Compound	Symmetry	System	experiment	Functional	Remark	Result
TiMoN(1 1 0) slab	Imma, orthorhombic	7.4 Å film	-	GGA-PBEsol	-	DOS near E<sub>F</sub> (about ±0.2 eV) 0.674 states/eV per atom
alpha-GeSe	Pnma	sheet, 3 layers	GeSe (Pnma): band gap 1.26 eV (nanostructure, 4 layers, diffuse reflectance)	rev-vdW-DF2	-	calculated bandgap energy 0.91 eV
CsRbPdCl<sub>6</sub>	F-43m, cubic	point defect Cu<sub>i</sub><sup>×</sup>, 36-atom cell, from the pure elements	-	r²SCAN	-	formation enthalpy -0.64 eV
SiGe<sub>3</sub>	Imm2, orthorhombic	-	-	HSE	-	calculated direct band gap 0.699 eV
Al3Ga5Te2Se2S4	P1	-	-	GGA-PBEsol	-	formation enthalpy -0.51 eV per atom
InGa(1 1 0) slab	Pm-3m, cubic	10.0 Å film	-	r²SCAN	-	workfunction 3.92 eV
PtCu<sub>4</sub>	-	(001)-oriented film, about 13 Å thick ({110} on the underlying cubic axes)	-	GGA-PBE	-	DOS near E<sub>F</sub> (about ±0.2 eV) 0.414 states/eV per atom
TaMo<sub>3</sub>S<sub>8</sub>	P-6m2, hexagonal	point defect Cl<sub>S</sub> (site 1 of 4), 1 in 24	-	r2SCAN+D3(BJ)	-	a-axis lattice constant 3.204 angstrom; c-axis lattice parameter 24.59 angstrom; average distance from the dopant site to its 3 nearest neighbors 2.514 angstrom; volumetric strain based on volume per atom -0.154 %
PtNiSi	P3m1	-	-	PET-OMat-S (machine-learned potential)	-	incompressibility 165 GPa
ZnSnAsP(0 1 0) slab	Cc, monoclinic	8.1 Å film	-	r²SCAN	-	calculated direct band gap 1.233 eV
PbSnO<sub>3</sub> (lead metastannate)	R3c, rhombohedral	-	PbSnO3 (Fd-3m): band gap 2.8 eV (powder, UV-vis diffuse reflectance)	MS2	-	calculated bandgap energy 1.91 eV
Pb<sub>4</sub>SnS<sub>5</sub>	I4/mmm, tetragonal	-	-	GGA-PBE	-	volume per atom 26.7 Å3/atom
Na3LiScNbN4	Pm	-	-	PET-OMat-S (machine-learned potential)	-	highest Γ-point phonon frequency of the simulation cell 603.3 cm-1
BaCd<sub>2</sub>CTe(11-20) slab	P3m1, trigonal	8.8 Å film	-	GGA-PBE	-	average nearest-neighbour interatomic distance 2.444 angstrom; z<sub>max</sub> − z<sub>min</sub> of the slab's atomic positions 8.630 angstrom; minimum atomic pair distance r<sub>min</sub> 2.177 angstrom
TaSTe	I-4m2, tetragonal	point defect V<sub>Ta</sub><sup>×</sup>, 24-atom cell	-	GGA-PBE	-	DOS near E<sub>F</sub> (about ±0.4 eV) 0.507 states/eV per atom
GeSiN<sub>2</sub>O(0 1 0) slab	Cc, monoclinic	5.6 Å film	-	DFT-LDA	-	γ<sub>surf</sub> 2.08 J/m^2
YLuAl2O6	R32	-	-	r²SCAN	doubtful: it includes the strain energy of another functional's geometry	formation enthalpy -3.56 eV per atom
sinoite (disilicon dinitride oxide)	-	(1 1 0) facet, 4.7 Å film	-	HSE06@PBE	-	EA 2.83 eV
W<sub>5</sub>Re<sub>2</sub>(1 1 0) slab	C2/m, monoclinic	12.9 Å film	-	EAM (force field)	-	γ<sub>surf</sub> 2.62 J/m^2
rutile titanium dioxide(1 1 0) slab	-	13.1 Å film	TiO2 (rutile, P42/mnm): mean surface energy 2.2 J/m² (calorimetry)	GGA-PBE	-	γ<sub>surf</sub> 0.34 J/m^2
Sr<sub>2</sub>TiTaO<sub>6</sub>	P4/mmm, tetragonal	point defect Hf<sub>Ti</sub>, 1 in 4	-	revPBE	-	DOS near E<sub>F</sub> (about ±0.4 eV) 0.203 states/eV per atom
MgZnO<sub>2</sub>	P3m1, trigonal	point defect Mg<sub>Zn</sub><sup>×</sup> (site 1 of 2), 32-atom cell	-	GGA-PBEsol	-	avg. 1NN radial relaxation around the defect (+ outward, − inward) -0.011 angstrom; max. displacement of host atoms 0.040 angstrom
In2Ga3AlAs6	P1	-	-	r²SCAN	-	a-axis lattice constant 4.095 angstrom; lattice constant b 6.752 angstrom; c-axis lattice parameter 10.85 angstrom
GaAlAsSb	R3m, rhombohedral	-	-	PBE0	-	calculated width of the largest electronic gap close to E<sub>F</sub> 0.745 eV; calculated electronic gap between occupied and empty levels 0.745 eV